AuCoF6, v_Au^× center in a sheet, 32-atom cell by r²SCAN => WF 7.98 eV
BaMgAg2V2O8 (P-3), Sn substituting for V, 1 in 6 by PBEsol => total magnetic moment per cell 1 μ_B, largest local magnetic moment (spin contribution) 0.215 μ_B
IrCoGe2 (P4/mmm) by PBEsol+SOC => net magnetization 0.13 μ_B/atom
hexagonal ordered GaSe0.75S0.25 (P-6m2, hexagonal), Cd_Ga center (site 2 of 4), 12.5% Cd by r²SCAN+D3(BJ) => a 3.760 Å, c lattice constant 31.50 Å, ⟨dNN⟩ (dopant site, 4-fold coordination) 2.496 Å, ΔV/V (per-atom volumes) 1.496 %
tetragonal HfSb2 (I4/mcm, tetragonal), (101) facet, 9.0 Å film by HSE06 => computed E_gap 0.00 eV
cubic Al2CrIr (Fm-3m, cubic), (110) facet, 8.5 Å film by r²SCAN => mean density of states in a window of roughly ±0.2 eV centred on EF 0.364 states/eV per atom, degree of spin polarisation around EF -1.95 %, largest local magnetic moment (spin contribution) 3.629 μ_B
monoclinic ordered In0.25Ga0.75As0.25Sb0.75 (Cm, monoclinic), (010) facet, 8.3 Å film by PET-MAD-S 1.6 (machine-learned potential) => surface energy per unit area 0.37 J/m2
α-cristobalite O2Si (P4_12_12, tetragonal), (001) facet, 10.6 Å film by HSE06 => computed smallest valence-to-conduction band gap at the same k-point 5.533 eV; vs measured: bulk O2Si (P42/mnm): optical gap = 8.75 eV (single crystal, 290 K, optical absorption threshold)
ScAgTe2 (P-421m), (001) surface, 13.7 Å film by PBEsol => IP 5.05 eV
AlIr2W, slab cut parallel to the (110) plane, about 10 Å thick, with Ag for the outermost Al by HSE06 => computed E_gap 0.00 eV
4Hb-S2Ta (P6_3/mmc, hexagonal), Au_Ta center (site 1 of 2), 1 in 12 by MACE-MPA-0 (machine-learned potential) (remark: doubtful: it includes the strain energy of another functional's geometry) => energy of substitution 4.41 eV
trigonal Mo2S8WZr (P3m1, trigonal) by rVV10 => mean density of states in a window of roughly ±0.4 eV centred on EF 0.153 states/eV per atom
trigonal Ba3Nb2O9Sc (P-3m1, trigonal) by PBEsol+DMFT => largest persistent d-electron local moment in the paramagnet 0.190 μ_B, instantaneous d-shell moment (maximum over sites) 1.408 μ_B
MoReS6Ta, v_S^× center (next to 1 Re and 2 Ta) in a sheet, 27-atom cell by vdW-DF3-opt1 => electron affinity χ 4.82 eV
monoclinic ordered Cd0.5Zn0.5S0.875Te0.125 (Pm, monoclinic), v_Cd^× center (site 4 of 4), 32-atom cell, from the pure elements by PET-OMat-S (machine-learned potential) => formation energy 2.90 eV
monoclinic O5Sc2Sr2 (C2/m, monoclinic) by HSE06 => computed largest gap near EF 5.234 eV, computed HOMO-LUMO gap 5.234 eV
tetragonal F4Tl2Zn (I4/mmm, tetragonal) by PET-MAD-S 1.6 (machine-learned potential) => lowest zone-centre optic mode frequency (negative when imaginary) 36.43 cm⁻¹
hexagonal Mg2Tl (P-62m, hexagonal) by LDA => mean density of states in a window of roughly ±0.2 eV centred on EF 0.387 states/eV per atom
tetragonal Fe7Ir (I4/mmm, tetragonal), (100) facet, 6.0 Å film by PBEsol => surface energy per unit area 2.83 J/m2
rhombohedral Hf2Mg2Pt3 (R-3m, rhombohedral), Zr_Hf center, 1 in 8 by PBEsol => mean density of states in a window of roughly ±0.4 eV centred on EF 0.471 states/eV per atom
orthorhombic CdHg2S2Se (Cmc2_1, orthorhombic), P_S center, 1 in 12 by HSE06 => computed largest gap near EF 0.672 eV, computed HOMO-LUMO gap 0.000 eV
monoclinic Ba2Li3N4Ta (C2/c, monoclinic) by PBEsol => hole eff. mass (directional harmonic avg.) 1.713 m₀
tetragonal CoFe2NiPt2 (P4mm, tetragonal), (110) facet, 7.5 Å film by HSE06 (remark: doubtful: it includes the strain energy of another functional's geometry) => surface energy per unit area 1.90 J/m2
Pt3In (P63/mmc), (0001) surface, 9.2 Å film by LDA => mean density of states in a window of roughly ±0.2 eV centred on EF 1.137 states/eV per atom
SrCaH2B5O10Cl (P1) by SCAN0 => computed largest gap near EF 8.220 eV, computed HOMO-LUMO gap 8.220 eV
beta-O5V2, Ag_V center (4-fold site), 1 in 8 by rVV10 (remark: doubtful: the cell isn't fully relaxed) => energy of substitution 10.07 eV
LaAgInGa (F-43m), (110) surface, 10.0 Å film by r²SCAN => WF 3.53 eV
monoclinic ordered Mg4SnSe2.5S0.5Te2 (Pm, monoclinic) by r²SCAN => hole eff. mass (directional harmonic avg.) 0.620 m₀, median of the optical transition energies 4.280 eV, energy of mixing ΔE_mix (reference states: Mg4SnS3Te2 and Mg4SnSe3Te2, both in space group R3m) 1.311 meV atom⁻¹
hexagonal Fe6P4Zr (P-6m2, hexagonal), Fe_P^× center (9-fold site), 33-atom cell, from the pure elements by PBEsol => formation energy 3.66 eV
Cr5Al (Cmmm) by r²SCAN (remark: doubtful) => largest local magnetic moment (spin contribution) 2.859 μ_B
orthorhombic CNb3 (Pmmn, orthorhombic) by SCAN (remark: doubtful: it includes the strain energy of another functional's geometry) => enthalpy of formation -0.38 eV/atom
RbNbCl6 (R-3), (11-20) surface, 4.7 Å film by MS0 => electron affinity χ 4.94 eV